According to r2SCAN+D3(BJ)+SOC, monoclinic La5Ag4 (C2/m, #12) (remark: doubtful: it includes the strain energy of another functional's geometry) has a formation energy of -0.16 eV/atom.

According to r2SCAN, rhombohedral Sr12AgPt3 (R-3, #148) has a formation energy of -0.46 eV/atom.

At the AM05 level, monoclinic Pt2AgB (P21/m, #11) (remark: doubtful: it includes the strain energy of another functional's geometry) shows a formation energy of -0.21 eV/atom.

According to PET-OMat-S (machine-learned potential), tetragonal Co2NiGa3 (P4/mmm, #123) has a formation energy of -0.29 eV/atom.

At the PET-OMat-S (machine-learned potential) level, Zr3Ni4Si2 (P-62m) shows a formation energy of -0.72 eV/atom.

At the N12 level, tetragonal MnCoNi2 (I4/mmm, #139) (remark: doubtful: it includes the strain energy of another functional's geometry) shows a formation energy of 0.00 eV/atom.

At the HSE06 level, Zr3SnN (Cmcm) (remark: doubtful: it includes the strain energy of another functional's geometry) shows a formation energy of -1.13 eV/atom.

At the MACE-MPA-0 (machine-learned potential) level, rhombohedral BaMgPdAl (R3m, #160) shows a formation energy of -0.43 eV/atom.

According to PET-OMat-S (machine-learned potential), rhombohedral Cu2MoBr6 (R-3, #148) (remark: doubtful: it includes the strain energy of another functional's geometry) has a formation energy of -0.54 eV/atom.

At the PET-OMat-S (machine-learned potential) level, SrCaSiGeN2 (Pm) shows a formation energy of -0.70 eV/atom.

As measured, BaZrO3 (Pm-3m) has a formation enthalpy of -1780 kJ/mol (298 K, Barin's thermochemical tables). According to HSE06, BaZrO3 (R-3) has a formation energy of -3.37 eV/atom.

At the PBEsol level, tetragonal Ti3RuZn2 (P4/mmm, #123) shows a formation energy of -0.39 eV/atom.